- YAG (yttrium aluminium garnet): rev-vdW-DF2 longitudinal velocity of sound 8.41 km/s, S-wave velocity VS 4.85 km/s, Debye characteristic temperature 722 K; vs experimental value: longitudinal speed of sound = 8.6 km/s (Voigt-Reuss-Hill average of measured elastic constants), transverse speed of sound = 4.95 km/s, Debye temperature = 750 K (single crystal)
- rock-salt potassium bromide (#225): BEEF-vdW longitudinal velocity of sound 3.12 km/s, S-wave velocity VS 1.78 km/s, Debye characteristic temperature 170 K; vs experimental value: longitudinal speed of sound = 3.051 km/s (rock salt, single crystal, 300 K, Hill average of single-crystal constants, ultrasonic pulse), transverse speed of sound = 1.7 km/s (at 298 K), Debye temperature = 174 K (near absolute zero)